First-principles data

Calculations on iron(II) oxide in #15 (gap: HSE06, wavelength: 496, thickness: 200) with r²SCAN+U yield a computed Kane parameter Ep for the transition across the lowest direct bandgap of 0.00 eV.

With DFT-r2SCAN, we obtain for CdSn2As2 in #166 a bulk modulus of 54 GPa.

With first-order quasi-harmonic phonons in HSE06 (with r²SCAN's k-mesh correction), we obtain for inverse spinel magnesium orthostannate in #74 a vibrationally corrected HSE06 volume V at T = 300 K of 11.64 Å^3/atom and a proportion of the positive thermal expansion contribution cancelled by negative-Grüneisen phonons at 300 K in HSE06 of 2 %.

With DFT-r2SCAN, we obtain for SrTe2 in #140 an E_form of -1.34 eV/atom.

Calculations on zircon-type scandium phosphate in #141 with DFT-r2SCAN yield a phonon thermal conductivity κph in the direction where it is highest, from the Boltzmann equation with r2SCAN at 300 K of 21.86 W m⁻¹ K⁻¹.

With r²SCAN+rVV10, we obtain for Co3AuSb12 in #148 (remark: the magnetic order is undecided) a magnetization M of 0.07 μ_B/atom.

Calculations on Ga2SnTe in #122 with Boltzmann equation in the hybrid HSE06 yield a HSE06 BTE fraction of phonon thermal conductivity arising from intermode tunneling at 300 K of 2.00 %, a κL anisotropy (max/min) at 300 K from the HSE06 phonon BTE of 1.14, a smallest eigenvalue of κ_lat (HSE06, phonon BTE, T = 300 K) of 7.67 W m⁻¹ K⁻¹, a HSE06-BTE average phonon linewidth normalized by frequency at 300 K of 1.20 % and a HSE06 lattice thermal conductivity κ_lat at 300 K, averaged over x, y and z of 8.4 W m⁻¹ K⁻¹.

Calculations on Ca3Ni2Sn7 in #65 with r²SCAN+rVV10 yield a volume of 23.8 Å^3/atom.

With r²SCANh, we obtain for Bi2CuFeO6 in #14 a largest atomic magnetic moment of 3.82 μ_B and a magnetization of 0.30 T.

With DFT-HSE06, we obtain for GaAlSb2 in #160 a 300 K lattice thermal conductivity (LTC) along a from the Peierls–Boltzmann equation using HSE06 of 44.12 W m⁻¹ K⁻¹, a HSE06 phonon thermal conductivity in the b direction at 300 K from Boltzmann transport theory of 44.12 W m⁻¹ K⁻¹, a κL,c (300 K, BTE, HSE06) of 41.80 W m⁻¹ K⁻¹, a phonon MFP at 50% of cumulative κL at 300 K from the HSE06 Boltzmann transport equation of 1006.5 nm, an orientation-averaged phonon thermal conductivity at 300 K excluding phonon-isotope scattering (BTE with the HSE06 hybrid functional) of 44.32 W m⁻¹ K⁻¹ and a four-phonon scattering fraction for heat-carrying phonons at 300 K (BTE, HSE06) of 17.0 %.

Calculations on a (100)-oriented surface of Cr3Si-type V3As with DFT-r2SCAN yield a vacuum work function of 3.78 eV.

Calculations on double perovskite Ca2AlTaO6 with DFT-r2SCAN yield a high-frequency dielectric constant ε∞ (r2SCAN) of 4.00.

Calculations on CuBTeS in #9 with DFT-HSE06 yield a 300 K lattice thermal conductivity (LTC) along a from the Peierls–Boltzmann equation using HSE06 of 6.51 W m⁻¹ K⁻¹, a HSE06 phonon thermal conductivity in the b direction at 300 K from Boltzmann transport theory of 5.45 W m⁻¹ K⁻¹, a κL,c (300 K, BTE, HSE06) of 7.45 W m⁻¹ K⁻¹, a phonon MFP at 50% of cumulative κL at 300 K from the HSE06 Boltzmann transport equation of 129.9 nm, an orientation-averaged phonon thermal conductivity at 300 K excluding phonon-isotope scattering (BTE with the HSE06 hybrid functional) of 6.55 W m⁻¹ K⁻¹ and a four-phonon scattering fraction for heat-carrying phonons at 300 K (BTE, HSE06) of 6.2 %.

With DFT-HSE06, we obtain for chalcopyrite MgSnAs2 in #122 a computed Eg (direct) of 1.24 eV and a computed band gap with SOC of 1.16 eV.

Calculations on Bi4Sb3Te in #6 with DFT-PBEsol yield a lowest principal resistivity ρ_min at 300 K (phonon scattering only) of 21.07 μΩ·cm, a ratio of the largest to the smallest principal resistivity of 1.92, a Ziman resistivity ρe-ph at T = 77 K of 6.26 μΩ·cm, a temperature coefficient of the phonon-limited resistivity at 300 K of 0.339 % per K, a Drude scattering time τ at 300 K of 4.5 fs and a ħω_p (PBEsol) of 6.28 eV.

With r²SCAN, of the electrons alone, at long wavelengths, we obtain for CaZnSi2O6 clinopyroxene a Δn of 0.039 and a real part of the refractive index of 1.748. Measurements on CaZnSi2O6 (C2/c) find a refractive index of 1.72 (powder, at 589 nm, middle principal value, optical microscopy).

Calculations on BaZn2O3 in Immm with the RPA on the rivals' mixture (on r²SCAN's orbitals) yield a RPA energy relative to competing phases of 16 meV per atom.

With DFT-HSE06, we obtain for GdSeF in #129 a computed Eg (direct) of 1.82 eV.

With r²SCAN+rVV10, we obtain for a (010)-oriented surface of Tl2Se2S in #36 an ionization potential (IP) of 4.30 eV.

Calculations on L21 Co2FeAl with Meep, on r²SCAN yield a polarization extinction ratio (PER) of the wire grid at 248 nm of 21.1 dB and a WGP transmittance at 248 nm of 43 %.

Calculations on GdCo2B2 in #139 with DFT-r2SCAN yield a volume of 12.0 Å^3/atom.

With r²SCAN with the coupling to phonons, we obtain for Ho4BS3 in #65 a Sommerfeld coefficient γ (r2SCAN, SOC-corrected where applicable) of 5.54 mJ/(mol K²).

With DFT-HSE06, we obtain for tristrontium aluminate in #139 a computed Eg (direct) of 3.90 eV, a crystal density of 4.85 g/cm³ and an energy above the convex hull of competing phases of 56 meV per atom. As measured, Sr3Al2O6 (Pa-3) has a band gap of 6.3 eV.

With DFT-r2SCAN, we obtain for VWB2 in #38 a modulus of elasticity in shear of 233 GPa and a Young's modulus of 565 GPa.